crystal, space group, system, functional, remark, result, experiment
ordered Sn₀.₁₂₅Ge₀.₈₇₅, No. 12, "neutral germanium vacancy (V_Ge) (site 2 of 5), supercell of 32 atoms", GFN1-xTB (tight binding), -, density of states N(E) averaged over approximately E_F ± 0.4 eV 0.283 states/eV per atom, -
AlBiF₆, No. 148, "neutral interstitial krypton (Krᵢ), supercell of 32 atoms", r2SCAN, -, largest host-atom relaxation distance 0.896 Å, -
Mo₂YLaN₆, No. 6, -, r2SCAN, -, formation energy referenced to the P21/m phases of YMoN₃ and LaMoN₃ 17.82 meV per atom, -
In₃Al₂LiS₄Se₄, No. 81, -, SCAN+rVV10, doubtful: it includes the strain energy of another functional's geometry, formation energy referenced to the P4̄2m phases of LiIn₅S₄Se₄ and LiAl₅S₄Se₄ -11.04 meV per atom, -
C54 Al₂Ru, -, "beryllium-for-aluminum substitution (Be_Al), site fraction 1/32", HSE06, -, calculated largest eigenvalue gap in the neighborhood of the Fermi level 0.476 eV; calculated electronic gap between occupied and empty levels 0.000 eV, "undoped Al2Ru (Fddd): band gap = 0.3 eV (polycrystal, 95% dense, Arrhenius fit of resistivity above 500 K)"
AlGa₂Co₃, No. 123, -, PBEsol, -, density of states N(E) averaged over approximately E_F ± 0.2 eV 0.629 states/eV per atom; VRH shear modulus G 92.22 GPa; E_VRH 239.7 GPa; C11 268.1 GPa; C12 167.8 GPa; C13 161.5 GPa, -
Ti₂Si(100), No. 140, 12.2 Å slab, HSE12s, -, work function Φ 2.79 eV, -
BiPt₂Sb, No. 187, "neutral antimony vacancy (V_Sb), 32-atom cell, chemical potentials of the pure elements", PBEsol, -, formation enthalpy 1.95 eV, -
high-pressure clinoenstatite (MgSiO3), C2/c, "C substituting for O (4-fold site), 8.33% C", DSH, -, calculated largest eigenvalue gap in the neighborhood of the Fermi level 5.545 eV; calculated electronic gap between occupied and empty levels 5.545 eV; net spin magnetic moment per cell 2 Bohr magnetons; largest atomic spin magnetic moment 0.984 Bohr magnetons, "undoped MgSiO3 (enstatite, Pbca): band gap = 8.8 eV (300 K, normal-incidence specular reflectance)"
NdO₂, No. 12, -, PBEsol+SOC, -, total magnetic moment per atom 0.98 μB per atom, -
Sn₄Au₂PdCo(010), No. 12, 4.1 Å slab, WC, doubtful, density of states N(E) averaged over approximately E_F ± 0.2 eV 0.584 states/eV per atom, -
Zn₂GeO₄, No. 148, "bismuth-for-germanium substitution (Bi_Ge), site fraction 1/6", r2SCAN, -, ΔE_sub 3.93 eV, -
SnHgAg₂Se₂Te₂, No. 42, -, LDA, -, density of states N(E) averaged over approximately E_F ± 0.4 eV 0.176 states/eV per atom, -
Zn₅Be₅S₈Te₂, No. 8, "copper-for-zinc substitution (Cu_Zn) (site 3 of 5), site fraction 1/10", PBEsol, doubtful, net spin magnetic moment per cell 0.151 Bohr magnetons; largest atomic spin magnetic moment 0.020 Bohr magnetons, -
Mo₂Ti₄Ge₅, No. 15, "lead-for-germanium substitution (Pb_Ge) (next to 2 Ge, 4 Mo and 5 Ti), site fraction 1/20", BEEF-vdW, -, density of states N(E) averaged over approximately E_F ± 0.4 eV 0.658 states/eV per atom, -
Bi₂Cs₃Cl₉(101̄1), No. 150, 10.8 Å slab, HSE06, -, ionization potential (IP) 6.87 eV, -